Computed values

## CoPtCu (space group P3m1)
EAM (force field) results
incompressibility: 169 GPa

## ordered Si0.5Ge0.5 (space group P63mc), constrained to the SiSn lattice
LDA results
incompressibility: 23 GPa

## ordered Hg0.75Zn0.25S0.5Se0.5 (space group Cm)
MACE-MPA-0 (machine-learned potential) results
incompressibility: 47 GPa

## CGe2Si2Sn (space group P3m1)
PET-OMat-S (machine-learned potential) results
incompressibility: 75 GPa

## FeLaPS (space group P4/nmm)
MACE-MPA-0 (machine-learned potential) results
incompressibility: 114 GPa

## Ge3Sn3N8 (space group R3)
PET-OMAD-S (machine-learned potential) results
incompressibility: 128 GPa

## FePd (space group P63/mmc)
PBE results
incompressibility: 167 GPa

## wurtzite GaSb (space group P63mc)
LDA results
incompressibility: 53 GPa
observed: GaSb (F-43m): bulk modulus 57 GPa